DFT results

PBEsol run on tetragonal Hg4ZnS5 (space group No. 119), +0.5% uniaxial strain along [100] finished: volume = 24 Å³ per atom
PET-MAD-S 1.6 (machine-learned potential) run on tetragonal ZrIr5P (space group No. 123) finished: volume = 15 Å³ per atom
r2SCAN+SOC run on hexagonal Lu3ScB8 (space group No. 191), +2% biaxial strain in the (11-20) plane finished: volume = 11 Å³ per atom
MS-PBEl run on delafossite CuAlO2 (space group No. 166), +2% uniaxial strain along [0001] finished: volume = 10 Å³ per atom [measured: unstrained CuAlO2 (R-3m): volume = 10.04 Å³/atom (diffraction)]
r2SCAN+D3(BJ)-ATM run on zinc-blende GaSb (space group F-43m) finished: volume = 28 Å³ per atom
HSE06 run on TiNb2Al9 (space group Fmmm), at 10 GPa finished: volume = 15 Å³ per atom
PBEsol run on AlB2-type MgB2 (space group P6/mmm) finished: volume = 9 Å³ per atom [measured: volume = 9.68 Å³/atom (diffraction)]
vdW-DF-cx run on monoclinic La4Te3SeS3 (space group No. 5) finished: volume = 32 Å³ per atom
PBEsol run on tetragonal Ba2Ca4HfO8 (space group No. 139) finished: volume = 17 Å³ per atom
PBEsol run on trigonal K3NaMoWO8 (space group No. 156) finished: volume = 17 Å³ per atom
HISS+SOC run on tetragonal Au6Ag (space group No. 123) finished: volume = 19 Å³ per atom
r²SCAN run on tetragonal InScB2P4 (space group No. 121) finished: volume = 17 Å³ per atom